DFT results

Crystal & Symmetry & Functional & Result & experiment \\
\hline
OsPtSb$_6$ & C2/m, no. 12 & HSE06 & computed direct band gap 0.11 eV; computed energy gap including spin-orbit interaction 0.16 eV & - \\
Ca$_3$MoN$_4$ & Pmn2$_1$, no. 31 & HSE06 & computed direct band gap 3.75 eV; mass density 3.45 g/cm3; formation energy with respect to competing phases -66 meV atom⁻¹ & - \\
BeZnSi2As4 & I-4 & HSE06 & computed direct band gap 1.76 eV; computed energy gap including spin-orbit interaction 1.65 eV & - \\
Cu$_2$BeGeSe$_4$ & I$\bar{4}$2m, no. 121 & HSE06 & computed direct band gap 0.88 eV; computed energy gap including spin-orbit interaction 0.75 eV; mass density 5.33 g/cm3; formation energy with respect to competing phases 24 meV atom⁻¹ & - \\
Ca3Mn2O7 & Cmc21 & HSE06 & computed direct band gap 2.70 eV & band gap 1.29 eV (polycrystal, 295 K, diffuse reflectance) \\
half-Heusler titanium nickel stannide & F$\bar{4}$3m, no. 216 & HSE06 & computed direct band gap 1.59 eV; computed energy gap including spin-orbit interaction 0.60 eV & - \\
LiTlCdSe$_3$ & Cm, no. 8 & r²SCAN+rVV10 & computed direct band gap 0.94 eV & - \\
CaC2O4 & Pmna & HSE06 & computed direct band gap 4.99 eV & - \\